DFT results

GaIn₃As₃Sb (Cm) was studied in r²SCAN, where its calculated density equals 5.532 g cm⁻³, its average nearest-neighbor distance ⟨dNN⟩ equals 2.576 Å, its a-axis lattice constant equals 14.30 Å, its unit-cell edge length b equals 4.325 Å, its unit cell dimension c equals 7.493 Å and its interaxial angle β in the conventional cell equals 99.81 degrees. In₄Ga₂AsP₃Sb₂ (P1) was studied in r²SCAN, where its calculated density equals 5.175 g cm⁻³, its average nearest-neighbor distance ⟨dNN⟩ equals 2.499 Å, its a-axis lattice constant equals 7.342 Å, its unit-cell edge length b equals 7.348 Å, its unit cell dimension c equals 7.348 Å and its mean nearest-neighbour (NN) distance of arsenic for a coordination number of 4 equals 2.583 Å. Within r2SCAN+D3(BJ), Sb₄S₄I₃Cl (Cm) is found to have a calculated density of 4.721 g cm⁻³, an average nearest-neighbor distance ⟨dNN⟩ of 2.781 Å, an a-axis lattice constant of 26.23 Å, a unit-cell edge length b of 4.008 Å, a unit cell dimension c of 6.928 Å and an interaxial angle β in the conventional cell of 94.92 degrees. Within GGA-PBEsol, Ba₂Au₃Si (Pmm2) is found to have a calculated density of 9.250 g cm⁻³, an average nearest-neighbor distance ⟨dNN⟩ of 2.812 Å, an a-axis lattice constant of 4.485 Å, a unit-cell edge length b of 4.547 Å, a unit cell dimension c of 7.866 Å and a mean bond length between the Si site and its 3 nearest neighbours of 2.463 Å. SrAg5Zn (I-4m2) was studied in r²SCAN, where its calculated density equals 8.291 g cm⁻³, its average nearest-neighbor distance ⟨dNN⟩ equals 2.808 Å, its a-axis lattice constant equals 7.177 Å, its unit cell dimension c equals 5.383 Å and its mean bond length between the Zn site and its 10 nearest neighbours equals 2.880 Å. Within r²SCAN, GaIn4As5 (Cm) is found to have a calculated density of 5.502 g cm⁻³, an average nearest-neighbor distance ⟨dNN⟩ of 2.570 Å, an a-axis lattice constant of 14.11 Å, a unit-cell edge length b of 4.252 Å, a unit cell dimension c of 10.43 Å and an interaxial angle β in the conventional cell of 119.4 degrees. Within r²SCAN, CuAl₂Si (P6₃/mmc) is found to have a calculated density of 3.971 g cm⁻³, an average nearest-neighbor distance ⟨dNN⟩ of 2.535 Å, an a-axis lattice constant of 4.185 Å, a unit cell dimension c of 8.027 Å and a mean bond length between the Cu site and its 3 nearest neighbours of 2.416 Å. Within r²SCAN, In₂NAs (Pmc2₁) is found to have a calculated density of 6.233 g cm⁻³, an average nearest-neighbor distance ⟨dNN⟩ of 2.299 Å, an a-axis lattice constant of 3.907 Å, a unit-cell edge length b of 6.791 Å, a unit cell dimension c of 6.397 Å and a mean bond length between the As site and its 4 nearest neighbours of 2.610 Å. HfTiZn (P4/nmm) was studied in r²SCAN, where its calculated density equals 9.003 g cm⁻³, its average nearest-neighbor distance ⟨dNN⟩ equals 2.801 Å, its a-axis lattice constant equals 3.434 Å, its unit cell dimension c equals 9.127 Å and its mean bond length between the Zn site and its 14 nearest neighbours equals 3.050 Å. Within HSE, Sc₃In₂GaN₆ (Amm2) is found to have a calculated density of 6.258 g cm⁻³, an average nearest-neighbor distance ⟨dNN⟩ of 2.172 Å, an a-axis lattice constant of 4.522 Å, a unit-cell edge length b of 4.526 Å, a unit cell dimension c of 13.44 Å and a mean bond length between the Ga site and its 6 nearest neighbours of 2.214 Å. Cu₄Zn₂Ge₂Se₅S₃ (P1) was studied in HSE, where its calculated density equals 5.072 g cm⁻³, its average nearest-neighbor distance ⟨dNN⟩ equals 2.312 Å, its a-axis lattice constant equals 6.386 Å, its unit-cell edge length b equals 6.777 Å, its unit cell dimension c equals 7.725 Å and its mean nearest-neighbour (NN) distance of germanium for a coordination number of 4 equals 2.329 Å. Within HSE, CaZrCl₆ (Fm3̄m) is found to have a calculated density of 2.025 g cm⁻³, an average nearest-neighbor distance ⟨dNN⟩ of 2.496 Å, an a-axis lattice constant of 10.41 Å and a mean bond length between the Cl site and its 2 nearest neighbours of 2.603 Å. BaAgSiGe₂ (I4mm) was studied in r²SCAN, where its calculated density equals 6.254 g cm⁻³, its average nearest-neighbor distance ⟨dNN⟩ equals 2.783 Å, its a-axis lattice constant equals 4.607 Å, its unit cell dimension c equals 10.47 Å and its mean bond length between the Ag site and its 5 nearest neighbours equals 2.659 Å. Within r²SCAN, KHI₂ (P6₃/mmc) is found to have a calculated density of 2.654 g cm⁻³, an average nearest-neighbor distance ⟨dNN⟩ of 2.321 Å, an a-axis lattice constant of 5.451 Å, a unit cell dimension c of 14.29 Å and a ⟨dNN⟩ for I of 1.907 Å. Mo₃WO₁₂ (P4) was studied in HSE, where its calculated density equals 4.970 g cm⁻³, its average nearest-neighbor distance ⟨dNN⟩ equals 1.783 Å, its a-axis lattice constant equals 5.167 Å, its unit cell dimension c equals 8.306 Å, its mean nearest-neighbour (NN) distance of tungsten for a coordination number of 5 equals 1.851 Å and its mean nearest-neighbour (NN) distance of molybdenum for a coordination number of 5 equals 1.840 Å. Within r²SCAN, Mg₃ZrTi₂Pd₆ (Immm) is found to have a calculated density of 7.676 g cm⁻³, an average nearest-neighbor distance ⟨dNN⟩ of 2.718 Å, an a-axis lattice constant of 4.508 Å, a unit-cell edge length b of 6.382 Å, a unit cell dimension c of 13.51 Å and a mean nearest-neighbour (NN) distance of zirconium for a coordination number of 8 of 2.820 Å. Within r²SCAN, XA-type Fe₂CoSi (biaxial ε∥ = -0.75%, (001) plane) is found to have a calculated density of 7.696 g cm⁻³, an average nearest-neighbor distance ⟨dNN⟩ of 2.406 Å, a shortest Fe nearest-neighbour distance of 2.406 Å, a maximum first-shell Fe–neighbour separation r_max of 2.406 Å and a relative change in the (001) interplanar spacing of 0.987 %. Within r²SCAN, GaAl₃As₂Sb₂ (P4̄m2) is found to have a calculated density of 4.363 g cm⁻³, an average nearest-neighbor distance ⟨dNN⟩ of 2.544 Å, an a-axis lattice constant of 4.192 Å, a unit cell dimension c of 11.78 Å and a mean bond length between the As site and its 4 nearest neighbours of 2.500 Å. Within GGA-PBEsol, Ca2LuS3 (P-3m1) is found to have a calculated density of 4.671 g cm⁻³, an average nearest-neighbor distance ⟨dNN⟩ of 2.730 Å, an a-axis lattice constant of 3.873 Å, a unit cell dimension c of 9.612 Å and a mean bond length between the Lu site and its 6 nearest neighbours of 2.693 Å. Within r²SCAN, Ba₃Al₃Ge₂SbO₁₄ (P321) is found to have a calculated density of 5.006 g cm⁻³, an average nearest-neighbor distance ⟨dNN⟩ of 1.886 Å, an a-axis lattice constant of 8.567 Å, a unit cell dimension c of 5.135 Å and a mean bond length between the Al site and its 4 nearest neighbours of 1.780 Å. Lu2SnN (R-3m) was studied in r²SCAN, where its calculated density equals 10.56 g cm⁻³, its average nearest-neighbor distance ⟨dNN⟩ equals 2.552 Å, its a-axis lattice constant equals 3.442 Å, its unit cell dimension c equals 22.19 Å and its mean bond length between the Lu site and its 3 nearest neighbours equals 2.356 Å. Within r²SCAN, PdBi₂ (Pa3̄) is found to have a calculated density of 11.19 g cm⁻³, an average nearest-neighbor distance ⟨dNN⟩ of 2.799 Å, an a-axis lattice constant of 6.778 Å and a mean first-shell distance ⟨R⟩ for the Bi site of 2.799 Å. Experimentally, PdBi2 (froodite, C2/m) has a density of 11.5 g/cm³ (synthetic, measured). NaLaS₂ (R3̄m) was studied in r²SCAN, where its calculated density equals 3.671 g cm⁻³, its average nearest-neighbor distance ⟨dNN⟩ equals 2.923 Å, its a-axis lattice constant equals 4.225 Å, its unit cell dimension c equals 19.85 Å and its mean bond length between the S site and its 6 nearest neighbours equals 2.948 Å. Within r²SCAN, Rb₂TeCl₄I₂ (I4/m) is found to have a calculated density of 3.507 g cm⁻³, an average nearest-neighbor distance ⟨dNN⟩ of 2.841 Å, an a-axis lattice constant of 7.742 Å, a unit cell dimension c of 10.97 Å and a mean bond length between the Rb site and its 12 nearest neighbours of 3.903 Å. Within HSE, SrPbAlTaO₆ (F4̄3m) is found to have a calculated density of 8.342 g cm⁻³, an average nearest-neighbor distance ⟨dNN⟩ of 2.097 Å, an a-axis lattice constant of 7.812 Å, a mean nearest-neighbour (NN) distance of strontium for a coordination number of 12 of 2.762 Å and a mean nearest-neighbour (NN) distance of lead for a coordination number of 12 of 2.762 Å. Hg₂STe (P3m1) was studied in r²SCAN, where its calculated density equals 7.603 g cm⁻³, its average nearest-neighbor distance ⟨dNN⟩ equals 2.661 Å, its a-axis lattice constant equals 4.423 Å, its unit cell dimension c equals 14.46 Å and its mean bond length between the Hg site and its 4 nearest neighbours equals 2.715 Å. Within GGA-PBEsol, ZnYAl4 (Immm) is found to have a calculated density of 3.935 g cm⁻³, an average nearest-neighbor distance ⟨dNN⟩ of 2.741 Å, an a-axis lattice constant of 4.361 Å, a unit-cell edge length b of 5.981 Å, a unit cell dimension c of 8.485 Å and a mean bond length between the Zn site and its 14 nearest neighbours of 3.043 Å. IrLiIn2 (Fm-3m) was studied in r²SCAN, where its calculated density equals 10.47 g cm⁻³, its average nearest-neighbor distance ⟨dNN⟩ equals 2.806 Å, its a-axis lattice constant equals 6.480 Å and its mean bond length between the Li site and its 8 nearest neighbours equals 2.806 Å. Experimentally, it has a = 6.464 Å (diffraction). MgYPt₄ (F4̄3m) was studied in GGA-PBEsol, where its calculated density equals 14.05 g cm⁻³, its average nearest-neighbor distance ⟨dNN⟩ equals 2.797 Å, its a-axis lattice constant equals 7.504 Å and its mean bond length between the Pt site and its 6 nearest neighbours equals 2.653 Å. V₆CuPd (Pm3̄) was studied in r²SCAN, where its calculated density equals 7.455 g cm⁻³, its average nearest-neighbor distance ⟨dNN⟩ equals 2.417 Å, its a-axis lattice constant equals 4.732 Å and its mean bond length between the Cu site and its 12 nearest neighbours equals 2.640 Å. Within GGA-PBEsol, Er₂BiS₂ (I4/mmm) is found to have a calculated density of 7.667 g cm⁻³, an average nearest-neighbor distance ⟨dNN⟩ of 2.842 Å and a mean bond length between the S site and its 4 nearest neighbours of 2.620 Å. Within GGA-PBEsol, EuIr₂Ge₂ (I4/mmm) is found to have a calculated density of 12.67 g cm⁻³, an average nearest-neighbor distance ⟨dNN⟩ of 2.601 Å, an a-axis lattice constant of 4.138 Å, a unit cell dimension c of 10.44 Å and a mean bond length between the Eu site and its 16 nearest neighbours of 3.265 Å. Experimentally, EuIr2Ge2 (I4/mmm) has a = 4.172, c = 10.543 Å (CeAl2Ga2 type).